Simulation summary

Task: estimate the r²SCAN result for Rb2TeCl4Br2 in I4/mmm (-1.6% uniaxial strain along [110]).
Answer: CBM effective mass 0.53 m_0

Q: What does HSE06+D3(BJ) give for C6H8N3S5Re in P-1?
A: The CBM effective mass is 2.94 m_0.

Q: What does GGA-PBEsol give for Au4MnNiGe2S8 in Amm2?
A: The V/N is 20 Å³ per atom.

Q: What does MACE-MPA-0 (machine-learned potential) give for Y6PbGe3Si4 in P1 ((001) plane strained biaxially by -4.5%)?
A: The V/N is 21 Å³ per atom.

Q: What does GGA-PBEsol give for TlC4O2F2 in P-1?
A: The theoretical direct band gap is 3.058 eV.

Q: What does GGA-PBEsol give for CoPt2Ni in P4/mmm?
A: The magnetic moment is 0.8 μ_B/atom.

Q: What does vdW-DF-C09 give for AgLi2LaBi2 in P-3m1?
A: The heat of formation is -0.6 eV atom⁻¹.

Q: What does HSE give for Sr2AuIn in Amm2?
A: The theoretical band gap is 0.0 eV.

Q: What does LAK give for Sc5IrIn4 in P4/mmm (under biaxial strain of +1% in the (001) plane, other dimensions fixed)?
A: The theoretical band gap is 0.0 eV.

Q: What does HSE give for Pb2Nd2ZnW2O12 in R-3?
A: The theoretical band gap is 3.9 eV.

Task: estimate the BEEF-vdW result for CsSnH in P21/m (remark: without LO-TO splitting).
Answer: highest-frequency Γ mode without LO–TO splitting 1427 cm-1

Q: What does rVV10 give for Sn3Ge3Cl16 in P1?
A: The harmonic mean of the directional hole effective masses is 1.506 m_0.

Q: What does MACE-MPA-0 (machine-learned potential) give for ZrTi5S8 in Cmmm (+1.5% axial strain in the [001] direction)?
A: The energy relative to the unstrained structure is 1.095 meV per atom and the σ (uniaxial, tension positive) is 1.382 GPa.

Q: What does HSE give for Co6NiPd in Pm (Pm ordering, 56% unlike pairs)?
A: The theoretical band gap is 0.0 eV.

Q: What does r2SCAN+rVV10 give for Ti2Fe2Rh2GaAl in P-4m2 (+6.75% shear strain between [100] and [001])?
A: The energy relative to the unstrained structure is 24.89 meV per atom and the stress in shear is 9.112 GPa.

Task: estimate the GGA-PBEsol result for Sn2Cd3STe4 in C2/m.
Answer: V/N 27 Å³ per atom

Task: estimate the LDA result for Mn4HgGaC2 in P-6m2 (remark: doubtful: it includes the strain energy of another functional's geometry).
Answer: heat of formation 0.0 eV atom⁻¹

Q: What does PBEsol+DMFT give for SrMnWO6 in P312?
A: The maximum long-time d-shell magnetic moment in the paramagnetic phase is 2.942 μ_B and the maximum instantaneous local moment of a d shell is 3.143 μ_B.

Task: estimate the r²SCAN result for rutile tungsten dioxide in P42/mnm (under biaxial strain of +1% in the (100) plane, other dimensions fixed).
Answer: mean NN distance 1.982 Å, shortest bond length from W to its first coordination sphere 1.982 Å and first-shell W bond distance (max.) 2.064 Å

Task: estimate the GGA-PBEsol result for Fe5CoPd2Ni2 in P4/mmm (+2% biaxial strain in the (001) plane).
Answer: V/N 12 Å³ per atom

Q: What does r²SCAN give for Ga7AlN4P4 in P3m1 (+2.25% shear, axes [0001] and [11-20])?
A: The theoretical band gap is 0.0 eV.

Measurements on PbHfO3 (perovskite, Pbam) find a band gap of 3.4 eV (optical measurement).
Q: What does GW (G0W0 from r2SCAN) give for cubic PbHfO3 in Pm-3m?
A: The theoretical direct band gap is 3.241 eV and the median optical transition energy is 6.978 eV.

Task: estimate the r²SCAN result for PtCu5 in C2/m.
Answer: heat of formation -0.1 eV atom⁻¹

Q: What does PET-OMat-S (machine-learned potential) give for TiTaCu5Pt in Pmm2 (remark: without LO-TO splitting)?
A: The highest-frequency Γ mode without LO–TO splitting is 263 cm-1.